Sb4AsTe7 [P-3m1] by r2SCAN+D4 => net magnetic moment 0.00 μB/atom
Ag2Th [P6/mmm, #191] by r2SCAN+rVV10 => volume 22.5 Å³/atom; vs measured: volume = 22.65 Å³/atom (diffraction)
PrKTe2 [R-3m, #166] by r2SCAN+rVV10 => bulk modulus 30 GPa
lanthanum diantimonide (112) surface [Cmce, #64] by r2SCAN+rVV10 => work function 4.08 eV
ZnPt3Ce2Si4 [P-4m2, #115] by r²SCAN => calculated band gap 0.00 eV
Co7Fe9 [Pm-3m, #221] by r²SCAN => largest atomic moment 3.04 μB, magnetisation 2.47 T, size of the spin polarisation at Fermi level 27 %, lead of parallel spins over the best other order 115 meV per magnetic atom
GdCa2O3 [P-3m1, #164] by r2SCAN+rVV10 => formation energy -3.18 eV/atom
Pb2S5 [P1, #1] by r2SCAN+rVV10 => volume 24.4 Å³/atom
ZrOTe [P4/nmm, #129] by the study of doping limits (r2SCAN+rVV10, against HSE06's band edges) => n-type doping limit below the conduction-band bottom -0.41 eV, p-type doping limit above the valence-band top -0.45 eV, lower doping limit -0.45 eV
Ca3Si2O7 [P21/c], Cr on Si's site by the study of a defect in HSE06 (with r2SCAN's lattice and size correction) => defect's donor level by HSE06, below the conduction-band bottom 4.19 eV, defect's acceptor level by HSE06, above the valence-band top 4.35 eV, defect's deepest level by HSE06, from the nearer band edge 2.00 eV
TiNb2C3 [C2/m], (131) surface by the study of adsorption in HSE06+D4 (starting from r2SCAN's structures) => adsorption energy of H by HSE06+D4 -0.03 eV
Cu2SiSe3 (021) surface [Cc, #9] by r²SCAN (remark: may be polar) => surface energy 0.42 J/m2
Pt7Ag [Fm-3m] by r²SCAN => calculated band gap 0.00 eV
SmCrO3 [Pnma], (100) surface, on: cation by r2SCAN+U (remark: with the NH3 split) => adsorption energy of NH3 on a metal or metalloid ion -1.71 eV
Sn2Ca6O [Fm-3m, #225], interstitial hydrogen atom by r2SCAN, against HSE06's band edges => formation energy of interstitial H⁺ at the valence-band top -0.70 eV
CdAlAsSe [Pca21] by r²SCAN => calculated band gap 1.74 eV
PdBa2Ge3 (110) surface [Fmmm, #69] by PBEsol => work function 3.13 eV
InBaSb [P3m1, #156] by r2SCAN+rVV10 => formation energy -0.85 eV/atom
Sc2La2O (001) surface [P4/mmm, #123] by r2SCAN+rVV10 => surface energy 1.30 J/m2
rubidium thulium double tungstate [P-1, #2] by HSE06 => density 7.86 g/cm³
Ga2GeS (102) surface [I-42d, #122] by r²SCAN => surface energy 0.72 J/m2
ThCr2Si2-type Pd2LaAs2 by r²SCAN => formation energy -0.99 eV/atom
olivine NiMgSiO4 by r2SCAN+U => volume 10.2 Å³/atom
TaZrN [P4/nmm, #129] by r²SCAN => bulk modulus 233 GPa